Simulation summary

Hf2Ge [I4/mcm] | r²SCAN | length of lattice vector a: 6.596 angstrom | lattice parameter c: 5.294 angstrom | D_calc: 12.39 g/cm³ | nearest-neighbor distance averaged over all atoms: 2.764 angstrom [measured: a = 6.595 Å (polycrystal, powder X-ray diffraction)]
Ta3Pd2 [I4/mmm] | r²SCAN | length of lattice vector a: 3.285 angstrom | lattice parameter c: 15.47 angstrom | D_calc: 15.04 g/cm³ | nearest-neighbor distance averaged over all atoms: 2.742 angstrom | shortest Ta–X distance (X in the first shell): 2.713 angstrom | longest Ta–X distance (X = first-shell neighbor): 3.332 angstrom
K3ZnF6 [P-1] | GGA-PBEsol | length of lattice vector a: 5.982 angstrom | unit-cell edge length b: 6.051 angstrom | lattice parameter c: 6.212 angstrom | D_calc: 3.014 g/cm³ | nearest-neighbor distance averaged over all atoms: 2.146 angstrom
AgInGeS4 [I-4] | GGA-PBEsol | length of lattice vector a: 5.777 angstrom | lattice parameter c: 10.01 angstrom | D_calc: 4.210 g/cm³ | nearest-neighbor distance averaged over all atoms: 2.305 angstrom | mean interatomic distance between sulfur and its 3 nearest neighbouring atoms: 2.403 angstrom
Mg3Al2Se6 [R3] | HSE | length of lattice vector a: 7.175 angstrom | lattice parameter c: 19.70 angstrom | D_calc: 3.408 g/cm³ | nearest-neighbor distance averaged over all atoms: 2.431 angstrom | mean interatomic distance between magnesium and its 4 nearest neighbouring atoms: 2.567 angstrom
La4Se3O4 [Amm2], -0.8% biaxial strain in the (010) plane | r²SCAN | length of lattice vector a: 8.484 angstrom | unit-cell edge length b: 4.132 angstrom | lattice parameter c: 13.15 angstrom | D_calc: 6.173 g/cm³ | nearest-neighbor distance averaged over all atoms: 2.467 angstrom | shortest O–X distance (X in the first shell): 2.359 angstrom [measured: La4Se3O4 (Amm2): a = 8.579, b = 4.094, c = 13.165 Å (298 K, diffraction, on the paper's own axes); unstrained La4Se3O4 (Amm2): density = 6.18 g/cm³ (X-ray density)]
Mn2RuC6As6 [P-31m] | r²SCAN | length of lattice vector a: 7.430 angstrom | lattice parameter c: 6.903 angstrom | D_calc: 3.685 g/cm³ | nearest-neighbor distance averaged over all atoms: 1.869 angstrom
Ru2CuAl3 [Cmmm] | r²SCAN | length of lattice vector a: 4.126 angstrom | unit-cell edge length b: 12.50 angstrom | lattice parameter c: 3.050 angstrom | D_calc: 7.319 g/cm³ | nearest-neighbor distance averaged over all atoms: 2.537 angstrom
ScNbO4 [C2/m], (001) in-plane biaxial strain of +0.8% | HSE | length of lattice vector a: 12.95 angstrom | unit-cell edge length b: 3.921 angstrom | lattice parameter c: 6.804 angstrom | D_calc: 4.062 g/cm³ | nearest-neighbor distance averaged over all atoms: 1.927 angstrom | shortest Nb–X distance (X in the first shell): 1.790 angstrom
Sn4S5 [I4/m] | r²SCAN | length of lattice vector a: 8.885 angstrom | lattice parameter c: 5.586 angstrom | D_calc: 4.784 g/cm³ | nearest-neighbor distance averaged over all atoms: 2.685 angstrom | shortest Sn–X distance (X in the first shell): 2.679 angstrom | longest Sn–X distance (X = first-shell neighbor): 2.879 angstrom
RbAgC2 [P4/mmm] | r²SCAN | length of lattice vector a: 4.497 angstrom | lattice parameter c: 5.293 angstrom | D_calc: 3.372 g/cm³ | nearest-neighbor distance averaged over all atoms: 1.937 angstrom
tiemannite (HgSe) | GGA-PBEsol | length of lattice vector a: 6.146 angstrom | D_calc: 7.999 g/cm³ | nearest-neighbor distance averaged over all atoms: 2.661 angstrom | mean interatomic distance between selenium and its 4 nearest neighbouring atoms: 2.661 angstrom [measured: a = 6.078 Å (diffraction), density = 8.25 g/cm³ (300 K)]